Calculated properties

Compound  Symmetry  System  Functional  Remark  Result  lab value
FePd  R-3m  -  PBEsol  -  volume 13.4 Å³/atom  -
Cd2Mg3O8Zn3  P3m1, trigonal  +3% [1-100] uniaxial strain  MACE-MPA-0 (machine-learned potential)  -  energy relative to the unstrained cell 3.584 meV/atom; uniaxial stress, positive in tension 2.934 GPa  -
ordered W0.5Mo0.5Te2  Pmmn, orthorhombic  -  rVV10  -  lowest optical phonon at the zone centre (negative if imaginary) 21.78 cm⁻¹  -
GeHfMg2O6  R3, rhombohedral  (0001) in-plane biaxial strain of +2.25%  PBE  doubtful  energy relative to the unstrained cell 12.26 meV/atom  -
vacancy-ordered double perovskite Cs2I6Te  -  sheared by +3.6% between the [110] and [001] axes  PBE0@PBE  -  theoretical band gap 2.41 eV  unstrained Cs2I6Te (Fm-3m): optical gap = 1.52 eV (optical)
ordered Sn0.5Ge0.5Se  R-3m, rhombohedral  -  PBE  -  formation energy -0.31 eV/atom  -
ordered W0.25Mo0.75Si2  C2/m, monoclinic  (001) in-plane biaxial strain of -1.6%  r2SCAN  -  lattice constant a 8.313 Å; lattice constant b 3.155 Å; lattice constant c 12.46 Å; density 7.377 g/cm³; mean distance to the nearest neighbour 2.558 Å; shortest distance from Si to its first shell of neighbours 2.548 Å  -
F3KMg  Pm-3m, cubic  same cell size and shape as KMnF3  PBE  -  mean distance to the nearest neighbour 2.293 Å; mean distance from the Mg site to its 6 nearest neighbours 2.117 Å  -
ordered W0.5Mo0.5O3  P4mm, tetragonal  -  LDA  doubtful: the gap is so narrow that the bands may be crossed or inverted  theoretical band gap 0.12 eV  -
AlAs2Ga3PSb  Pm, monoclinic  (001) in-plane biaxial strain of -0.75%  PET-MAD-S 1.6+D3(BJ) (machine-learned potential)  -  volume 22.9 Å³/atom  -
ordered HgTe0.5S0.5  Ima2, orthorhombic  -  PBEsol  -  formation energy 0.09 eV/atom  -
B3 BeTe  -  -  r2SCAN  -  hole mass (harmonic mean over directions) 0.287 m_e; melting point 1667 K  -